Within DFT (r2SCAN), Li9Pb4 (P63/mmc) is found to have a near-Fermi-level density of states (DOS, window half-width ≈ 0.4 eV) of 0.249 states/eV per atom. tetragonal indium vanadate (InVO<sub>4</sub>) (#88) was studied in PW91, where its E<sub>form</sub> equals -2.0 eV atom⁻¹. cubic O<sub>4</sub>SiSn (#216) (pressure: 2 GPa) was studied in PBE+D3, where its CBM effective mass equals 0.46 m0. Experimentally, Bi2Se2Te (R-3m) has a volume of 29.43 Å³/atom (diffraction). Within DFT (LDA), tetradymite-type Bi<sub>2</sub>Se<sub>2</sub>Te is found to have a cell volume per atom of 29 Å³ per atom. Within DFT (r2SCAN), karelianite (vanadium sesquioxide) (-3% biaxial strain parallel to (10-10)) (remark: doubtful: the cells may be in different spin or electronic states, so their differences needn't come from the stated change) is found to have a magnetization M of 0.8 μ_B/atom. Within DFT (PBEsol), hexagonal diplatinum silicide (Pt<sub>2</sub>Si) (#189) (uniaxial strain ∥ [1-100]: +3%, transverse dimensions constant) is found to have a ⟨d<sub>NN</sub>⟩ of 2.419 Å, a shortest Si–neighbor distance in the first coordination shell of 2.371 Å and a longest Si–X distance (X = first-shell neighbor) of 2.582 Å. alpha-quartz silica (-0.8% biaxial strain parallel to (0001)) was studied in PET-OMat-S (machine-learned potential), where its total energy per atom referenced to zero strain equals 0.506 meV per atom and its mean in-plane stress (negative in compression) equals -0.766 GPa. Experiment gives BN (hexagonal (layered), P63/mmc) a smallest direct gap of 6.42 eV (film, 300 K, photocurrent excitation spectroscopy). Within TPSS, hexagonal boron nitride (+1% biaxial strain parallel to (0001)) is found to have a computed minimum direct band gap of 3.593 eV. Within DFT (PBEsol), trigonal HfN<sub>3</sub>TiZr (#156) (-3% biaxial strain parallel to (0001)) (remark: doubtful: the k-mesh, or the interpolation on it, may be too coarse) is found to have a near-Fermi-level density of states (DOS, window half-width ≈ 0.2 eV) of 0.328 states/eV per atom. Within DFT (PBE), AgFeO2 (Cmcm) is found to have a largest local magnetic moment (spin contribution) of 3.560 Bohr magnetons. monoclinic Nb<sub>3</sub>W<sub>4</sub> (#8) was studied in PET-OMat-S (machine-learned potential), where its softest optical mode frequency at q = 0 (negative if unstable) equals 88.36 cm^-1. GaAl2 (P-3m1) (-1.2% biaxial strain in the (0001) plane) was studied in DFT (LDA) (remark: doubtful: the k-mesh, or the interpolation on it, may be too coarse), where its mean in-plane stress (negative in compression) equals -2.020 GPa.